Simulation summary

At the HSE06+D3 level, L12 AlNi₃ shows a formation energy of -0.5 eV atom⁻¹. In experiments on it, the formation enthalpy is -37.6 kcal/mol (Cu3Au type). At the MS2 level, orthorhombic Bi₂Ca in #63 shows a formation energy of -0.6 eV atom⁻¹. At the rev-vdW-DF2 level, YAg in Pm-3m shows an atomic volume of 24 Å³ per atom. As measured, it has a volume of 23.70 Å³/atom (diffraction). According to vdW-DF3-opt2, perovskite KMgF3 in Pm-3m has an elastic stiffness constant C33 of 140 GPa, an elastic stiffness constant C44 of 47.3 GPa and an elastic stiffness constant C66 of 47.3 GPa. Measurements on KMgF3 (Pm-3m) find a C44 of 50 GPa (298 K, ultrasonic pulse superposition). According to revPBE+D3, trigonal Br₂Fe in #164 (remark: D3 may have made this false) has a formation energy of -0.5 eV atom⁻¹. In experiments on Br2Fe (P-3m1), the formation enthalpy is -59.5 kcal/mol (298 K). At the SCAN level, orthorhombic IrSe₂ in #62 shows a unit-cell parameter a of 20.986 Å, a b-axis lattice constant of 3.748 Å and a lattice constant c of 5.943 Å. Experiment gives it a = 20.94, b = 3.74, c = 5.93 Å (diffraction, on the paper's own axes). At the B3LYP level, rocksalt IRb (remark: without LO-TO splitting) shows a highest Γ-point phonon frequency of 62 cm⁻¹. Measurements on IRb (Fm-3m) find a highest zone-centre phonon of 76 cm⁻¹ (film, far-infrared transmission). At the r2SCAN+rVV10 level, Sr2SnS3F2 in Pnma shows a calculated direct band gap of 2.49 eV. At the r²SCAN level, carlinite (STl₂) shows an energy of cohesion of 2.80 eV atom⁻¹. Experimentally, STl2 (R-3) has a cohesive energy of 2.52 eV per atom (heats of formation). At the vdW-DF3-opt2 level, L12 Al₃Sc shows a unit-cell parameter a of 4.086 Å. As measured, it has a = 4.104 Å (cubic). According to MACE-MPA-0 (a learned potential that was trained on PBE), at its own relaxed structure and not DFT's, beta-AlLi has a formation energy of -0.2 eV atom⁻¹. Experiment gives it a formation enthalpy of -13 kcal/mol (298 K). At the r²SCAN level, tetragonal MoO₅V in #85 shows an atomic volume of 13 Å³ per atom. Experimentally, it has a volume of 13.30 Å³/atom (diffraction).